Crystal & Space group & Case & observed & Functional & Computed band gap [eV] \\
\hline
Li2ZrO3(010) slab & Cmmm & thickness t = 9.5 Å & bulk Li2ZrO3 (C2/c): smallest direct gap = 5.5 eV (powder, UV-vis diffuse reflectance) & HSE12s & 5.62 \\
In5P2Sb3(010) slab & Immm & thickness t = 8.7 Å & - & r2SCAN meta-GGA & 0.00 \\
BaCaO2(010) slab & Pnma & thickness t = 9.2 Å & - & HSE06 hybrid DFT & 2.05 \\
Mg3Ni2In2(0001) slab & R-3m & thickness t = 13.9 Å & - & HSE06 hybrid DFT & 0.00 \\
Nb2Pd & Fmmm & - & - & HSE06 hybrid DFT & 0.00 \\
La2Ti2O7(110) slab & C2/m & thickness t = 5.8 Å & bulk La2Ti2O7 (monoclinic perovskite, P21): band gap = 3.8 eV & HISS & 5.78 \\
Fr4RbBr5 & Immm & - & - & HSE06 hybrid DFT & 4.98 \\
Ca5Zn4Ge & - & (110)-oriented slab, ~10 Å thick, indexed on the ordered crystal's axes, outermost Ca replaced by Sr & - & HSE06 hybrid DFT & 0.00 \\
BaSr & - & (10-10)-oriented slab, ca. 11 Å thick, outermost barium exchanged for europium & - & HSE06 hybrid DFT & 0.00 \\
Ba4TeSeI2 & Cmmm & - & - & DFT (PBEsol) & 0.00 \\
VMo & P4/nmm & - & - & DFT (PBEsol) & 0.00 \\
WMoSTeSe2 & Cm & - & - & HSE06+D3 & 1.41 \\